DFT results

| formula | space group | system | expt. | method | remark | mean atomic volume [A^3/atom] |
|---|---|---|---|---|---|---|
| Co5IrTaTi | Pmm2 | - | - | PET-OMat-S (machine-learned potential) | - | 12.3 |
| YSc2Se | R3m | - | - | r²SCAN | - | 25.6 |
| WGeO4 | Pnna | (001)-plane biaxial strain: -1% | - | GGA-PBEsol | - | 12.9 |
| Au5Cr | C2/m | - | - | SevenNet-0 (machine-learned potential) | doubtful: it relaxed to a cell whose proportions differ from the given one's by over 8% | 18.0 |
| ordered Sn0.375Ge0.375Si0.25 | R3m | - | - | r²SCAN | - | 26.5 |
| Zr4N2O5 | I4cm | - | - | r2SCAN+rVV10 | - | 11.9 |
| Au5Ag4Bi | P3m1 | - | - | HSE | - | 21.3 |
| CaYZn2Ga2 | P-3m1 | -1% biaxial strain in the (0001) plane | - | PET-MAD-S 1.6 (machine-learned potential) | - | 20.7 |
| W2B | I4/mcm | -0.75% uniaxial strain along [001] | unstrained W2B (I4/mcm): volume 12.26 Å³/atom (diffraction) | MACE-MPA-0 (machine-learned potential) | - | 12.3 |
| Zn6Sr | P4/mmm | - | - | GGA-PBEsol | - | 19.1 |
| InAlPd2Ta2 | P-4m2 | - | - | DFT-LDA | - | 18.2 |
| Pb4Pt4PdNi3 | Cm | - | - | r²SCAN | - | 17.8 |
| RhMo | P4/mmm | - | - | r²SCAN | - | 14.5 |
| Al3Mo5 | I4/mcm | at 4 GPa | - | PET-OMat-S (machine-learned potential) | - | 15.1 |
| Al5W2Nb | P4/mmm | - | - | TPSS | - | 15.5 |
| C14H4Te12 | P-1 | - | - | r2SCAN+D3(BJ) | - | 20.9 |
| Ni2Co6Ru | Immm | - | - | r²SCAN | doubtful: two programs disagree under PBEsol | 11.1 |
| Re7V2 | P-3m1 | - | - | PET-OMAD-S (machine-learned potential) | - | 14.2 |
| 21R-SiC | - | - | SiC (P3m1): volume 10.33 Å³/atom (diffraction) | GFN1-xTB (tight binding) | - | 11.3 |
| SnPu3 | P4mm | - | - | MACE-MPA-0 (machine-learned potential) | doubtful | 25.9 |
| Y2Pt3PdSn2 | P3m1 | - | - | PET-OMAD-S (machine-learned potential) | - | 19.7 |
| C18H4Cl4As4S4 | P-1 | at 1 GPa | - | r2SCAN+D3(BJ)-ATM | - | 15.0 |
| Na2CN2 | C2/m | -1% biaxial strain in the (001) plane | - | r²SCAN | - | 12.6 |
| AlPt2Pd2 | I4/mmm | - | - | MACE-MPA-0 (machine-learned potential) | - | 15.0 |
| ZnSnO2 | P21/m | at 5 GPa | - | DFT-LDA | - | 13.3 |
| Hf2MnRh | P4/mmm | - | - | rSCAN | - | 16.3 |
| AcKCl4 | Fd-3m | - | - | HSE | - | 31.7 |
| Bi2Te3 | R-3m | - | volume 33.95 Å³/atom (diffraction) | r²SCAN | - | 33.6 |
| ZrN | P63/mmc | - | ZrN (Fm-3m): volume 11.99 Å³/atom (diffraction) | GGA-PBEsol | - | 11.8 |
| ordered Ga0.5Al0.5As | Pmm2 | - | - | PET-OMAD-S (machine-learned potential) | - | 22.8 |
| Ni5Ba6O15 | R32 | - | - | r²SCAN | - | 13.9 |
| Zn2Os2LaC | P4/mmm | - | - | HSE12 | - | 15.9 |